Crystal	Space group	System	Theory	Remark	Result	measured
Co₃PtNi₃	P6₃/m, hexagonal	-	DFT-HSE06	-	net spin moment 1.27 μB per atom	-
SnSi5C6	Pmm2	Ga substituting for Sn, 1 in 6	DFT-HSE06	doubtful: it includes the strain energy of another functional's geometry	energy of substitution -0.20 eV	-
Ga₂Al	P4/mmm, tetragonal	-	GAM	-	DOS near EF (about ±0.4 eV) 0.376 states/eV per atom	-
Y2Co3Ge	R-3m	Zr substituting for Y, 1 in 8	DFT-HSE06	-	DOS near EF (about ±0.4 eV) 0.477 states/eV per atom	-
ordered InTe₀.₅Se₀.₅	P3m1, trigonal	neutral indium vacancy (V_In) (site 3 of 4), pure-element reservoirs, 32-atom supercell	r2SCAN+rVV10	doubtful: it includes the strain energy of another functional's geometry	E_f 2.30 eV	-
NbMoSiGe₃	Amm2, orthorhombic	-	DFT-r2SCAN	-	reflectance R at λ = 589 nm 55.19 %; refractive index at 589 nm 4.785; extinction coefficient κ (λ = 589 nm) 3.041; refractive index at 193 nm 2.534; extinction coefficient κ (λ = 193 nm) 3.671	-
TaMo₂B₂	P4/mbm, tetragonal	-	rSCAN	-	DOS near EF (about ±0.4 eV) 0.441 states/eV per atom	-
InGa2Al3P6	P-4m2	neutral P-on-Al antisite (site 2 of 2), 24-atom cell, from the pure elements	DFT-HSE06	doubtful: it includes the strain energy of another functional's geometry	E_f 3.63 eV	-
SrFeRhAs2	I-4m2	(100) surface, 7.9 Å film	DFT-r2SCAN	-	DOS near EF (about ±0.2 eV) 0.403 states/eV per atom; spin polarization P close to the Fermi level 33.12 %; largest atomic spin magnetic moment 2.507 Bohr magnetons	-
ReB2-type WB2	P63/mmc	-	PET-MAD-S 1.6 (machine-learned potential)	-	V/N 9.4 Å^3/atom	WB2 (P6/mmm): volume = 8.03 Å³/atom (diffraction)
Hf₂Zr₂TaS₁₀	P-3m1, trigonal	neutral sulfur vacancy (V_S) (site 2 of 5), cell size N_atoms = 45	HSE06+D3(BJ)	-	DOS near EF (about ±0.4 eV) 0.150 states/eV per atom	-
Cd₃ZnSe₂Te₂	Pmm2, orthorhombic	neutral tellurium vacancy (V_Te) (next to 2 Cd and 2 Zn), pure-element reservoirs, 32-atom supercell	r2SCAN+SOC	doubtful: it includes the strain energy of another functional's geometry	E_f 2.69 eV	-
La₂Rh₃Co₂B₄	Fmmm, orthorhombic	neutral rhodium-on-lanthanum antisite defect (Rh_La), cell size N_atoms = 33	DFT-HSE06	-	DOS near EF (about ±0.4 eV) 0.209 states/eV per atom	-
VFe₂Sn₂Pb	Cmmm, orthorhombic	-	GAM	-	net spin moment 0.97 μB per atom	-
Mg₂Nb₂O₇	C2/m, monoclinic	(0 1 0)-oriented surface, slab thickness = 8.7 Å	DFT-HSE06	-	surface energy per unit area 0.68 J/m2	-
MgScCu4	F-43m	neutral Sc-on-Mg antisite, 48-atom cell, from the pure elements	DFT-HSE06	doubtful: it includes the strain energy of another functional's geometry	E_f 0.48 eV	-
RuPtP	F-43m	(110) surface, 11.8 Å film	DFT-PBEsol	-	E_vac − EF 4.95 eV	-
InGa3Se2S2	P-3m1	Ge substituting for Ga (next to 1 Ga and 3 Se), 1 in 18	r2SCAN+D3(BJ)	doubtful	net spin magnetic moment per cell 0.250 Bohr magnetons; largest atomic spin magnetic moment 0.045 Bohr magnetons	-
Zr₂Ni₄GaSb	P-3m1, trigonal	-	DFT-HSE06	-	theoretical energy band gap 0.00 eV	-
MgAl₂O₄ (magnesium aluminium oxide)	Cmcm, orthorhombic	mercury atom occupying an aluminum lattice site (Hg_Al), sublattice concentration 1/12	DFT-HSE06	-	theoretical widest gap in the density of states around EF 3.995 eV; theoretical energy gap between occupied and unoccupied states 1.204 eV; net spin magnetic moment per cell 1 Bohr magnetons; largest atomic spin magnetic moment 0.266 Bohr magnetons	-
Pd₂NiTe₂	Ibam, orthorhombic	(0 1 0)-oriented surface, slab thickness = 11.3 Å	HISS	-	theoretical energy band gap 0.00 eV	-
Rb₂RhCo₂S₄	Fmmm, orthorhombic	-	DFT-HSE06	-	net spin moment 0.33 μB per atom	-
α-TiAu	-	molybdenum atom occupying a gold lattice site (Mo_Au), sublattice concentration 1/16	DFT-PBEsol	-	DOS near EF (about ±0.4 eV) 0.725 states/eV per atom	-
CuBC₄N₄ (copper(I) tetracyanoborate)	P-43m, cubic	chlorine atom occupying a nitrogen lattice site (Cl_N), sublattice concentration 1/16	DFT (LDA)	doubtful: it includes the strain energy of another functional's geometry	energy of substitution 3.72 eV	-
Fe₁₃Co₂Pt	P4/mmm, tetragonal	-	PET-OMat-S (machine-learned potential)	-	Voigt–Reuss–Hill shear modulus 81.23 GPa; Young's modulus (Voigt–Reuss–Hill average) 208.4 GPa; elastic constant C11 230.0 GPa; elastic constant C12 125.4 GPa; elastic constant C13 124.2 GPa; elastic constant C33 229.9 GPa	-
LaAu₂ZnGa	I-4m2, tetragonal	(1 0 0)-oriented surface, slab thickness = 8.6 Å	PET-OMat-S (machine-learned potential)	-	surface energy per unit area 0.86 J/m2	-
Ga12Al2CN13	C2	-	DFT-HSE06	doubtful: the run may have ended in a false, metastable or unconverged electronic or spin state	theoretical widest gap in the density of states around EF 2.495 eV; largest atomic spin magnetic moment 0.139 Bohr magnetons	-
Cs2RbAsF6	Fm-3m	-	r2SCAN+rVV10	-	V/N 20.5 Å^3/atom	-
alpha-tungsten diphosphide	-	-	DFT-r2SCAN	-	DOS near EF (about ±0.2 eV) 0.270 states/eV per atom	-
HfTi₅N₄O₆	Cm, monoclinic	vanadium atom occupying a titanium lattice site (site 2 of 5), sublattice concentration 1/15	DFT-HSE06	-	theoretical widest gap in the density of states around EF 2.506 eV; theoretical energy gap between occupied and unoccupied states 2.506 eV; net spin magnetic moment per cell 1 Bohr magnetons; largest atomic spin magnetic moment 0.783 Bohr magnetons	-
Ga3Al3P5Sb	Cm	neutral Al interstitial, 36-atom cell, from the pure elements	PET-OMat-S (machine-learned potential)	-	E_f 2.60 eV	-
ordered HgSe₀.₇₅S₀.₂₅	Cm, monoclinic	-	DFT-r2SCAN	-	polycrystalline shear wave velocity 1.312 km/s; Debye temperature from elastic wave velocities 144.1 K	-